GGA-PBEsol predicts that RbAlAsH (space group P63mc) has a bulk modulus B_0 of 36 GPa.
GGA-PBEsol predicts that Nb3TiB2Sn2 (space group No. 156) has a bulk modulus B_0 of 154 GPa.
GGA-PBEsol predicts that MgIn2Se2Te2 (space group C2) has a bulk modulus B_0 of 27 GPa.
PET-OMat-S (machine-learned potential) predicts that the zirconium niobium nickel silicide ZrNbNi2Si4 (space group No. 99) has a bulk modulus B_0 of 146 GPa.
GGA-PBEsol predicts that Mn3Fe2Ni intermetallic (space group No. 156) has a bulk modulus B_0 of 253 GPa.
GGA-PBEsol gives zircon-type LuVO4 (space group I41/amd) a bulk modulus B_0 of 147 GPa. In experiments on it, the bulk modulus is 147 GPa (powder, high-pressure X-ray diffraction in methanol-ethanol).
PET-OMAD-S+D3(BJ) (machine-learned potential) gives ScSCl (space group Pmmn) a bulk modulus B_0 of 38 GPa.
HSE06 hybrid DFT predicts that the strontium hafnium oxide Sr2HfO4 (space group No. 139) (15 GPa) has a bulk modulus B_0 of 199 GPa.
GGA-PBEsol gives the silver magnesium sulfide Ag2MgS2 (space group No. 14) a bulk modulus B_0 of 68 GPa.
PET-OMat-S (machine-learned potential) gives Mg2RhCuO6 (space group R3) a bulk modulus B_0 of 146 GPa.
PBEsol+D3(BJ) gives KLiTlBi intermetallic (space group No. 160) (remark: doubtful: it relaxed to a cell whose proportions differ from the given one's by over 8%) a bulk modulus B_0 of 22 GPa.
r2SCAN meta-GGA predicts that Cr6AlSi (space group P4/mmm) (remark: doubtful) has a bulk modulus B_0 of 120 GPa.
SevenNet-0 (machine-learned potential) predicts that the lead tin magnesium selenide PbSnMgSe3 (space group No. 11) has a bulk modulus B_0 of 24 GPa.
GGA-PBEsol gives BeZn3Se2Te2 (space group Pmm2) a bulk modulus B_0 of 60 GPa.
PET-OMAD-S (machine-learned potential) gives LiCs2SbCl6 (space group No. 225) a bulk modulus B_0 of 22 GPa.
PET-OMat-S (machine-learned potential) predicts that the nickel cadmium zinc selenide Ni2CdZnSe4 (space group No. 121) has a bulk modulus B_0 of 61 GPa.